Task: estimate the r²SCAN result for MgZnO2 [#187] (+1.6% strain applied along the [0001] axis).
Answer: volume 11 Å^3/atom

Task: estimate the GGA-PBEsol result for Cr2WMoN4 [#156] (ε_biax = -1.2% in the (0001) plane) (remark: doubtful).
Answer: volume 9 Å^3/atom

Task: estimate the Stillinger-Weber (force field) result for CdZnSSe [#156].
Answer: volume 23 Å^3/atom

Task: estimate the PET-OMat-S+D3(BJ) (machine-learned potential) result for aluminum hydride (AlH3) [#58] (ε_biax = -1.5% in the (010) plane).
Answer: volume 9 Å^3/atom
When unstrained AlH3 (Pnnm) is measured, the volume is 9.52 Å³/atom (293 K, diffraction).

Q: What does PET-MAD-S 1.6 (machine-learned potential) give for Hg3ZnCdSeTe4 [Cm] (+2.4% biaxial strain in the (010) plane)?
A: The volume is 34 Å^3/atom.

Task: estimate the AM05 result for CoAlO3 [R-3].
Answer: volume 9 Å^3/atom

Q: What does GGA-PBE give for Co10Ni12AlC6 [#225]?
A: The volume is 9 Å^3/atom.

Task: estimate the MACE-MPA-0 (machine-learned potential) result for AuAg9In2 [#123] (ε_biax = +2.4% in the (100) plane).
Answer: volume 19 Å^3/atom